Calculated properties

compound & symmetry & system & method & remark & result & experiment \\
\hline
Nb2TaSiGe5 & C2 & - & DFT (r2SCAN) & - & lattice parameter a 4.946 angstrom; length of lattice vector b 8.564 angstrom; c-axis lattice parameter 6.733 angstrom; calculated density 8.827 g/cm³; average nearest-neighbor distance 2.632 angstrom; conventional-cell β 90.08 deg & - \\
B$_5$PAs$_3$Sb & R3m & +1% biaxial strain in the (10-10) plane & hybrid DFT (HSE06) & - & lattice parameter a 3.409 angstrom; c-axis lattice parameter 42.21 angstrom; calculated density 5.029 g/cm³; average nearest-neighbor distance 2.059 angstrom; shortest bond length from As to its first coordination sphere 2.053 angstrom; largest As–ligand distance in the first coordination shell 2.099 angstrom & - \\
Sn$_3$In$_3$Au$_4$ & P3m1 & - & DFT (r2SCAN) & - & lattice parameter a 4.537 angstrom; c-axis lattice parameter 13.29 angstrom; calculated density 10.43 g/cm³; average nearest-neighbor distance 2.822 angstrom & - \\
Al$_5$GaN$_5$Sb & P3m1 & - & r2SCAN+rVV10 & - & lattice parameter a 3.100 angstrom; c-axis lattice parameter 18.84 angstrom; calculated density 4.197 g/cm³; average nearest-neighbor distance 1.966 angstrom & - \\
Al$_2$PtCo & P2$_1$ & -1.5% uniaxial strain along [100] & DFT-PBEsol & - & lattice parameter a 4.644 angstrom; length of lattice vector b 4.769 angstrom; c-axis lattice parameter 4.748 angstrom; calculated density 9.728 g/cm³; average nearest-neighbor distance 2.426 angstrom; shortest bond length from Co to its first coordination sphere 2.405 angstrom & - \\
Lu$_2$SSe$_2$ & Immm & - & DFT (r2SCAN) & - & lattice parameter a 3.890 angstrom; length of lattice vector b 5.567 angstrom; c-axis lattice parameter 12.02 angstrom; calculated density 6.891 g/cm³; average nearest-neighbor distance 2.737 angstrom; shortest bond length from Lu to its first coordination sphere 2.706 angstrom & - \\
PbBa$_2$Te$_3$ & P$\bar{3}$m1 & -1% biaxial strain in the (0001) plane & hybrid DFT (HSE06) & - & lattice parameter a 4.811 angstrom; c-axis lattice parameter 12.01 angstrom; calculated density 5.962 g/cm³; average nearest-neighbor distance 3.399 angstrom; shortest bond length from Te to its first coordination sphere 3.318 angstrom; largest Te–ligand distance in the first coordination shell 3.480 angstrom & - \\
SnSi$_2$O$_6$ & C222 & - & DFT (r2SCAN) & - & lattice parameter a 5.188 angstrom; length of lattice vector b 9.555 angstrom; c-axis lattice parameter 5.870 angstrom; calculated density 3.091 g/cm³; average nearest-neighbor distance 1.646 angstrom; shortest bond length from O to its first coordination sphere 1.608 angstrom & - \\
TaW2SnS8 & P3m1 & +2% uniaxial strain along [11-20] & r2SCAN+D3(BJ) & - & lattice parameter a 3.307 angstrom; c-axis lattice parameter 24.49 angstrom; calculated density 6.531 g/cm³; average nearest-neighbor distance 2.455 angstrom; shortest bond length from Sn to its first coordination sphere 2.503 angstrom; largest Sn–ligand distance in the first coordination shell 2.537 angstrom & - \\
Rh$_3$Cr & Pm$\bar{3}$m & - & DFT (r2SCAN) & - & lattice parameter a 3.790 angstrom; calculated density 11.00 g/cm³; average nearest-neighbor distance 2.680 angstrom; shortest bond length from Cr to its first coordination sphere 2.680 angstrom; largest Cr–ligand distance in the first coordination shell 2.680 angstrom & - \\
O & P42/mnm & at 2 GPa & HSE06+D3 & - & lattice parameter a 4.266 angstrom; c-axis lattice parameter 3.320 angstrom; calculated density 1.759 g/cm³; average nearest-neighbor distance 1.207 angstrom; shortest bond length from O to its first coordination sphere 1.207 angstrom; largest O–ligand distance in the first coordination shell 1.207 angstrom & O (solid) at ambient pressure: density = 1.568 g/cm³ (0 K) \\
NiPt$_3$S$_8$ & R$\bar{3}$m & - & HSE06+D3 & - & lattice parameter a 6.923 angstrom; c-axis lattice parameter 16.63 angstrom; calculated density 6.499 g/cm³; average nearest-neighbor distance 2.303 angstrom; shortest bond length from S to its first coordination sphere 2.265 angstrom; largest S–ligand distance in the first coordination shell 2.364 angstrom & - \\
Ta$_2$Ba$_3$NaO$_9$ & P$\bar{3}$m1 & - & DFT (r2SCAN) & - & lattice parameter a 5.881 angstrom; c-axis lattice parameter 7.313 angstrom; calculated density 7.133 g/cm³; average nearest-neighbor distance 2.174 angstrom & - \\
PtZr$_3$Hf$_3$Sb$_2$ & P$\bar{6}$2m & +0.5% biaxial strain in the (11-20) plane & DFT (r2SCAN) & - & lattice parameter a 7.808 angstrom; c-axis lattice parameter 3.712 angstrom; calculated density 10.62 g/cm³; average nearest-neighbor distance 2.853 angstrom; shortest bond length from Hf to its first coordination sphere 2.675 angstrom; largest Hf–ligand distance in the first coordination shell 2.679 angstrom & - \\
Mn$_2$BaNP & Cmcm & at 7.5 GPa & DFT-PBEsol & not the ground state & lattice parameter a 4.022 angstrom; length of lattice vector b 10.45 angstrom; c-axis lattice parameter 6.550 angstrom; calculated density 7.051 g/cm³; average nearest-neighbor distance 2.070 angstrom; shortest bond length from N to its first coordination sphere 1.789 angstrom & - \\
ordered BaZr$_{0.75}$Ti$_{0.25}$O$_3$ & P4/mmm & - & DFT (r2SCAN) & - & lattice parameter a 4.166 angstrom; c-axis lattice parameter 16.57 angstrom; calculated density 6.134 g/cm³; average nearest-neighbor distance 2.225 angstrom; shortest bond length from O to its first coordination sphere 1.932 angstrom; largest O–ligand distance in the first coordination shell 2.136 angstrom & - \\
PdSBr & C2/m & - & r2SCAN+rVV10 & - & lattice parameter a 12.91 angstrom; length of lattice vector b 3.437 angstrom; c-axis lattice parameter 7.118 angstrom; calculated density 5.292 g/cm³; average nearest-neighbor distance 2.295 angstrom; conventional-cell β 119.8 deg & - \\
ordered Cd$_{0.6}$Zn$_{0.4}$Se$_{0.8}$Te$_{0.2}$ & Imm2 & - & DFT (r2SCAN) & - & lattice parameter a 4.243 angstrom; length of lattice vector b 21.56 angstrom; c-axis lattice parameter 5.965 angstrom; calculated density 5.547 g/cm³; average nearest-neighbor distance 2.552 angstrom & - \\
Ga2Al4N3As3 & Cm & +1% uniaxial strain along [010] & DFT (r2SCAN) & - & lattice parameter a 18.57 angstrom; length of lattice vector b 3.569 angstrom; c-axis lattice parameter 6.142 angstrom; calculated density 4.429 g/cm³; average nearest-neighbor distance 2.063 angstrom; shortest bond length from As to its first coordination sphere 2.306 angstrom & - \\
chloranil (C$_6$Cl$_4$O$_2$) & - & +3% biaxial strain in the (001) plane & HSE06+D3 & - & lattice parameter a 8.958 angstrom; length of lattice vector b 6.013 angstrom; c-axis lattice parameter 8.532 angstrom; calculated density 1.861 g/cm³; average nearest-neighbor distance 1.413 angstrom; shortest bond length from Cl to its first coordination sphere 1.684 angstrom & C6Cl4O2 (P21/c): a = 8.575, b = 5.69, c = 8.7 Å (single crystal, 100 K, single-crystal X-ray diffraction, on the paper's own axes) \\
Rh$_4$La$_2$Si$_4$ON & P4/mmm & - & DFT-PBEsol & - & lattice parameter a 4.016 angstrom; c-axis lattice parameter 11.68 angstrom; calculated density 7.331 g/cm³; average nearest-neighbor distance 2.112 angstrom & - \\
GaIn$_5$As$_2$Sb$_4$ & Pm & -0.5% uniaxial strain along [010] & DFT (r2SCAN) & - & lattice parameter a 7.136 angstrom; length of lattice vector b 4.063 angstrom; c-axis lattice parameter 10.66 angstrom; calculated density 6.883 g/cm³; average nearest-neighbor distance 2.875 angstrom; shortest bond length from Sb to its first coordination sphere 2.949 angstrom & - \\
dicobalt carbide & Pnnm & -1.5% uniaxial strain along [100] & DFT (r2SCAN) & - & lattice parameter a 4.258 angstrom; length of lattice vector b 4.356 angstrom; c-axis lattice parameter 2.871 angstrom; calculated density 8.100 g/cm³; average nearest-neighbor distance 1.880 angstrom; shortest bond length from Co to its first coordination sphere 1.880 angstrom & Co2C (Pnnm): a = 4.465 Å (powder, on the paper's own axes); unstrained Co2C (Pnnm): density = 7.76 g/cm³ \\
Pt$_5$CoFe & R3m & +1% uniaxial strain along [0001] & DFT-PBEsol & - & lattice parameter a 2.707 angstrom; c-axis lattice parameter 46.82 angstrom; calculated density 18.28 g/cm³; average nearest-neighbor distance 2.621 angstrom; shortest bond length from Co to its first coordination sphere 2.585 angstrom; largest Co–ligand distance in the first coordination shell 2.707 angstrom & - \\